Simulation summary

formula	symmetry	system	method	remark	result	measured
wurtzite CdO	P6_3mc, #186	starting from the wurtzite structure	M05	-	calculated band gap Eg 2.33 eV	CdO (Fm-3m): band gap = 0.84 eV (100 K, thermoreflectance)
BaGa2PbZn	Imm2, #44	-	PET-OMAD-S (machine-learned potential)	-	wavenumber of the lowest-lying optical phonon at the Brillouin zone centre (negative if imaginary) 43.07 cm-1	-
KNi2Se2	I4/mmm, #139	lattice parameters set to KNi2S2 values	HSE06	doubtful: it relaxed to a cell whose proportions differ from the given one's by over 8%	calculated band gap Eg 0.00 eV	unstrained KNi2Se2 (I4/mmm): band gap = 0 eV (a metal, no gap)
Al3In4NP6	R3m, #160	-	r2SCAN	-	volume 21.9 Å^3/atom	-
F6PbRbRh	F-43m, #216	at a pressure of 4 GPa	PBEsol	-	volume 13.6 Å^3/atom	-
C8H9BrN2O3	P-1, #2	-	LDA	doubtful	harmonic mean of the directional hole effective masses 6.685 m_0	-
CdZn3Se3Te	Imm2	-	PET-MAD-S 1.6+D3(BJ) (machine-learned potential)	-	Voigt–Reuss–Hill shear modulus 23.56 GPa; polycrystalline Young's modulus (Hill) 61.89 GPa; frequency of the highest optical mode at Γ in the computed cell 213.5 cm-1; energy difference ΔE with respect to the R3m ordered configuration 3.080 meV/atom; Poisson's ratio from the Hill-averaged bulk and shear moduli 0.313; longitudinal sound velocity vl (polycrystalline) 3.949 km/s	-
AgAl5CuIr	P3m1, #156	-	r2SCAN	-	a 4.261 angstrom; lattice parameter c 7.914 angstrom; D_calc 6.653 g/cc; average distance from each atom to its closest neighbor 2.506 angstrom	-
Cd2PdPt3Y2	P3m1, #156	-	PET-OMAD-S (machine-learned potential)	-	elastic tensor component C44 34.50 GPa; Poisson's ratio from the Hill-averaged bulk and shear moduli 0.363; longitudinal sound velocity vl (polycrystalline) 3.841 km/s; vt (polycrystal) 1.781 km/s; Debye temperature derived from elastic moduli 221.8 K	-
AsGaInN	Pmm2, #25	-	MACE-MPA-0 (machine-learned potential)	doubtful: it relaxed to a cell whose proportions differ from the given one's by over 8%	volume 19.2 Å^3/atom	-
Cl4Cu2Mg	Aem2, #39	-	PET-OMat-S+D3(BJ) (machine-learned potential)	-	formation energy from the elements -1.14 eV per atom	-
La2CuN3	Immm	-	MACE-MPA-0 (machine-learned potential)	-	wavenumber of the lowest-lying optical phonon at the Brillouin zone centre (negative if imaginary) 95.66 cm-1	-
Ba4I5Sb	Immm, #71	lattice parameters set to Ba4AsI5 values	r2SCAN	-	harmonic mean of the directional hole effective masses 0.668 m_0	-
BaCaO6ScTi	F-43m, #216	-	MS-B86bl	-	formation energy from the elements -2.86 eV per atom	-
C26H26Br2N2O3	P-1	-	HSE06+D3(BJ)	doubtful: the cell isn't fully relaxed	formation energy from the elements -0.08 eV per atom	-
ordered In0.2Ga0.4Al0.4P	I-4m2, #119	ε_biax = -3% in the (001) plane	GFN1-xTB (tight binding)	-	volume 22.0 Å^3/atom	-
S2Sn3Te	Immm, #71	-	r²SCAN-L	-	volume 27.3 Å^3/atom	-
AuLiSe	Cmcm, #63	-	PET-MAD-S 1.6 (machine-learned potential)	-	wavenumber of the lowest-lying optical phonon at the Brillouin zone centre (negative if imaginary) 48.46 cm-1	-
In2IrMg4Pd	P-6m2, #187	-	HSE06	without LO-TO splitting	top zone-centre optical mode 298 cm-1	-
CdNb5	Cmmm, #65	-	r2SCAN	-	Debye temperature derived from elastic moduli 314.3 K	-
As2Te3W	P-3m1, #164	lattice parameters set to As2SbTe3 values	r²SCAN+rVV10	-	density of states N(E) averaged over approximately EF ± 0.4 eV 0.621 states/eV per atom	-
Fe6PdPt	Fm-3m, #225	-	LDA	-	net magnetization 1.88 μB/atom	-
FeGa2Ir3	P4/mmm, #123	ε_biax = -1% in the (110) plane	SevenNet-0 (machine-learned potential)	-	energy relative to the unstrained structure 2.504 meV/atom; mean in-plane stress σ∥ (positive = tensile) -2.917 GPa	-
Al2S6Ta3	R32, #155	-	PBEsol	-	density of states N(E) averaged over approximately EF ± 0.4 eV 0.254 states/eV per atom	-
S2Ta	R-3m, #166	applied [11-20]–[0001] shear of +0.75%	LDA	-	calculated band gap Eg 0.00 eV	-
KO8P3	C2/m, #12	-	TPSS	-	calculated Eg^dir 5.027 eV	-
ordered Zn0.5Cd0.5S0.25Se0.5Te0.25	Amm2, #38	-	OFR2	-	calculated Eg^dir 0.543 eV	-
CrP8Ti	C2, #5	-	PBEsol	-	volume 15.5 Å^3/atom	-
InNi4	Immm, #71	AFM stacking of FM (110) layers	PBEsol	-	net magnetization 0.00 μB/atom	-
Sn4Pb2S3Te3	P2/m	-	r2SCAN	-	average distance from the Pb site to its 6 nearest neighbors 3.132 angstrom	-
MgZn2S3	I-4m2	-	PBEsol	-	wavenumber of the lowest-lying optical phonon at the Brillouin zone centre (negative if imaginary) 77.26 cm-1; ε∞ (isotropic average) 5.341; direction-averaged n(0) 2.311; linear birefringence (e-ray index minus o-ray index) -0.035	-
CaO4Ti2	Cmcm, #63	applied [100]–[001] shear of +1.5%	PET-OMat-S (machine-learned potential)	-	energy relative to the unstrained structure 0.729 meV/atom; shear stress 1.391 GPa	-